At the PET-OMat-S (machine-learned potential) level, ThAu2Al2 in P4/nmm (+1.5% biaxial strain in the (110) plane) shows a strain energy per atom of 4.777 meV atom⁻¹ and a mean biaxial stress (tension positive) of 2.493 GPa.
At the DFT (LDA) level, ScPb2NbO6 in Pmm2 (ε_[010] = -0.8%, uniaxial) shows a hole effective mass m_h* harmonically averaged over directions of 0.494 mₑ, a strain energy per atom of 0.576 meV atom⁻¹ and a σ (uniaxial, tension positive) of -1.768 GPa.
At the DFT-PBE level, Ti3C2F in P-4m2 shows a N(E) within ~0.2 eV of E_F of 0.832 states/eV per atom.
In experiments on unstrained Ba2MgWO6 (Fm-3m), the volume is 13.35 Å³/atom (diffraction). At the DFT-PBE level, cubic double perovskite Ba2MgWO6 (ε_[001] = -1.5%, uniaxial) shows a mean atomic volume of 13.6 Å^3/atom.
Measurements on GaP (P63mc) find a band gap of 2.19 eV (nanostructure, film, 10 K, photoluminescence excitation). At the HSE06@PBE level, 2H-GaP (ε_[0001] = -2.4%, uniaxial) shows a calculated band gap of 1.90 eV.
Experimentally, MgSiN2 (Pna21) has a smallest direct gap of 6.35 eV (film, optical transmittance). At the PBE0@PBE level, chalcopyrite MgSiN2 shows a calculated lowest direct bandgap of 5.614 eV.
At the DFT-PBEsol level, ZrMoCS in P-6m2 (-0.5% equibiaxial strain in (0001)) shows a mean atomic volume of 13.8 Å^3/atom.
According to PBEsol+D3, CaSe2 in I4/mmm (ε_[001] = +3%, uniaxial) (remark: without LO-TO splitting) has a highest phonon wavenumber at q = 0 (without LO–TO splitting) of 226 1/cm.